## Al₅As₈Ga₃ (Pm)
OFR2 results
calculated largest energy gap near the Fermi level: 1.472 eV
calculated HOMO-LUMO gap: 1.472 eV

## Bi₂Te₃, 2D sheet
HSE06 results
calculated largest energy gap near the Fermi level: 1.655 eV
calculated HOMO-LUMO gap: 1.655 eV

## AuBaGdSe₃ (Cmcm), V_{Au}×, 36-atom cell
r²SCAN results
calculated largest energy gap near the Fermi level: 1.405 eV
calculated HOMO-LUMO gap: 0.000 eV

## MgTe (F-43m)
HSE06 results
calculated largest energy gap near the Fermi level: 3.287 eV
calculated HOMO-LUMO gap: 3.287 eV
expt.: band gap 3.67 eV (2 K)

## Ga4AlP2As3 (P1), neutral Ga vacancy (site 3 of 4), 30-atom cell
HSE06 results
calculated largest energy gap near the Fermi level: 1.490 eV
calculated HOMO-LUMO gap: 0.000 eV
largest local magnetic moment (spin contribution): 0.201 μ_B

## hexagonal BaO₃Ti (P6₃/mmc)
HSE06 results
calculated largest energy gap near the Fermi level: 3.316 eV
calculated HOMO-LUMO gap: 3.316 eV
expt.: BaO3Ti (perovskite, P4mm): band gap 3.22 eV

## IK₅O₂Pd (P4/mmm)
PBE0 results
calculated largest energy gap near the Fermi level: 2.327 eV
calculated HOMO-LUMO gap: 2.327 eV

## HgMg₂S₄Zn (R3m), Se_{S} (next to 4 Mg), 25% Se
LDA results
calculated largest energy gap near the Fermi level: 1.021 eV
calculated HOMO-LUMO gap: 1.021 eV

## Cd₂Hg₂STe₃ (Pmm2), V_{Te}× (site 2 of 3), 32-atom cell
GGA-PBEsol results
calculated largest energy gap near the Fermi level: 0.630 eV
calculated HOMO-LUMO gap: 0.630 eV

## rhombohedral perovskite GaLaO₃, P_{O}, 4.17% P
DD-RSH-CAM results
calculated largest energy gap near the Fermi level: 2.137 eV
total spin magnetic moment of the cell: 1 μ_B
largest local magnetic moment (spin contribution): 0.334 μ_B
expt.: undoped GaLaO3 (orthorhombic perovskite, Pnma): band gap 4.4 eV

## AuClI₂Rb₄ (P2/m), I_{Cl}×, 32-atom cell
HSE06 results
calculated largest energy gap near the Fermi level: 3.893 eV
calculated HOMO-LUMO gap: 3.893 eV

## KCrS2O8 (P-3), Se substituting for S, 1 in 6
WC results
calculated largest energy gap near the Fermi level: 1.886 eV
calculated HOMO-LUMO gap: 1.886 eV